crystal	space group	system	theory	remark	result	experiment
Ba$_{2}$SnVO$_{6}$	P4/mmm, tetragonal	-	PBE	-	electronic density of states near the Fermi level (within about 0.2 eV) 0.315 states/eV per atom; DOS spin polarization near E$_{F}$ 99.61 %; largest local magnetic moment (spin contribution) 0.977 μB	-
ordered LiIn$_{0.75}$Ga$_{0.25}$Se$_{2}$	R3m, rhombohedral	-	PW91	doubtful: the gap is so narrow that the bands may be crossed or inverted	calculated band gap E$_{g}$ 0.08 eV	-
ordered W$_{0.5}$Mo$_{0.5}$S$_{0.5}$Te$_{1.5}$	P3m1, trigonal	-	rev-vdW-DF2	-	unit-cell edge length a 3.436 Å; unit-cell edge length c 13.67 Å; crystal density 8.257 g/cm3; average distance from each atom to its closest neighbor 2.634 Å	-
LaSc2RuO6	R3	-	PBE	doubtful: it includes the strain energy of another functional's geometry	ΔE$_{f}$ -2.67 eV/atom	-
tetragonal GeS$_{2}$	I$\bar{4}$2d, tetragonal	-	HSE06	-	calculated minimum direct band gap 3.525 eV	-
LiBiTiSnO$_{6}$	R3, rhombohedral	+0.75% axial strain in the [11$\bar{2}$0] direction	r2SCAN	doubtful	harmonic average of the effective mass of holes over crystal directions 2.618 mₑ	-
ordered FeCuIn$_{0.5}$Al$_{0.5}$	P$\bar{6}$m2, hexagonal	at a pressure of 10 GPa	WC	-	total DOS at the Fermi energy 0.971 states/eV per atom; DOS spin polarization near E$_{F}$ -63.66 %; largest local magnetic moment (spin contribution) 2.068 μB	-
Ga$_{3}$B$_{3}$N$_{5}$Sb	P3m1, trigonal	-	r²SCAN+rVV10	-	crystal density 5.658 g/cm3; average distance from each atom to its closest neighbor 1.744 Å; unit-cell edge length a 2.864 Å; unit-cell edge length c 17.91 Å; average distance from the Sb site to the atoms in its nearest-neighbour shell 2.651 Å	-
CoCu$_{3}$	Pmmm, orthorhombic	+3% (001) biaxial strain	PBEsol	-	electronic density of states near the Fermi level (within about 0.2 eV) 0.932 states/eV per atom; avg. Fermi velocity v$_{F}$ 2.853 10⁵ m/s; DOS spin polarization near E$_{F}$ -65.57 %; largest local magnetic moment (spin contribution) 1.495 μB; average in-plane stress (σ$_{xx}$ + σ$_{yy}$)/2 (tensile > 0) 9.108 GPa	-
AlB$_{5}$N$_{6}$	P$\bar{6}$m2, hexagonal	-	PBE+D3(BJ)	-	calculated band gap E$_{g}$ 3.35 eV	-
ZnSnO2	P4mm	-	LDA	-	harmonic average of the effective mass of holes over crystal directions 1.095 mₑ	-
ordered ZnGe$_{0.5}$Si$_{0.5}$N$_{2}$	P2$_{1}$, monoclinic	+1% (001) biaxial strain	LDA	-	total energy per atom referenced to zero strain 2.584 meV per atom; average in-plane stress (σ$_{xx}$ + σ$_{yy}$)/2 (tensile > 0) 4.046 GPa	-
L21 Ni$_{2}$MnGe	-	-	r2SCAN	-	electronic density of states near the Fermi level (within about 0.2 eV) 0.539 states/eV per atom; avg. Fermi velocity v$_{F}$ 5.018 10⁵ m/s; DOS spin polarization near E$_{F}$ -22.94 %; largest local magnetic moment (spin contribution) 3.672 μB	-
Ga$_{6}$PAs$_{5}$	P3m1, trigonal	-1.2% (10$\bar{1}$0) biaxial strain	r2SCAN	-	harmonic average of the effective mass of holes over crystal directions 0.177 mₑ; total energy per atom referenced to zero strain 3.738 meV per atom; average in-plane stress (σ$_{xx}$ + σ$_{yy}$)/2 (tensile > 0) -2.105 GPa	-
Pb2MgS2Se	P-3m1	+2% biaxial strain in the (0001) plane	rev-vdW-DF2	doubtful; without LO-TO splitting	maximum zone-center phonon frequency (no LO-TO splitting) 313 cm⁻¹	-
cubic BaTiO$_{3}$	-	+0.75% shear, axes [001] and [110]	rigid-ion Morse (force field)	-	total energy per atom referenced to zero strain 0.294 meV per atom; shear stress 0.979 GPa	-
ordered GeSe$_{0.25}$Te$_{0.75}$	C2/m, monoclinic	-	PBEsol	-	calculated minimum direct band gap 0.225 eV	-
W$_{3}$S$_{5}$Se	-	freestanding sheet, uniaxial strain of +2.25% parallel to the shortest primitive vector, no Poisson relaxation	PBE	-	harmonic average of the effective mass of holes over crystal directions 1.952 mₑ	-
SnGeSi	Cm, monoclinic	-1.6% (001) biaxial strain	PBE	-	unit-cell edge length a 13.70 Å; lattice parameter b 4.139 Å; unit-cell edge length c 6.007 Å; crystal density 4.718 g/cm3; average distance from each atom to its closest neighbor 2.462 Å; smallest first-neighbour distance of silicon 2.342 Å	-
Al2O3	Pnnm	at 8 GPa	r2SCAN	-	m$_{e}$* 0.40 mₑ	-
ordered Ga$_{0.5}$Al$_{0.5}$P	Pmc2$_{1}$, orthorhombic	+2.4% uniaxial deformation along [001], cell otherwise fixed	PBE	-	m$_{e}$* 0.28 mₑ	-
Au2CuSn3	C2/m	+2% uniaxial strain along [010], other dimensions held	PBEsol	-	calculated band gap E$_{g}$ 0.00 eV	-
TiTaGe$_{2}$	Pmm2, orthorhombic	+2% (100) biaxial strain	PBEsol	-	unit-cell edge length a 2.904 Å; lattice parameter b 4.299 Å; unit-cell edge length c 5.262 Å; crystal density 9.453 g/cm3; average distance from each atom to its closest neighbor 2.745 Å; smallest first-neighbour distance of germanium 2.736 Å	-
gray antimony (Sb)	-	-	PBE	without LO-TO splitting	maximum zone-center phonon frequency (no LO-TO splitting) 145 cm⁻¹	highest zone-centre phonon 150.8 cm⁻¹ (single crystal, 290 K, femtosecond pump-probe reflectivity)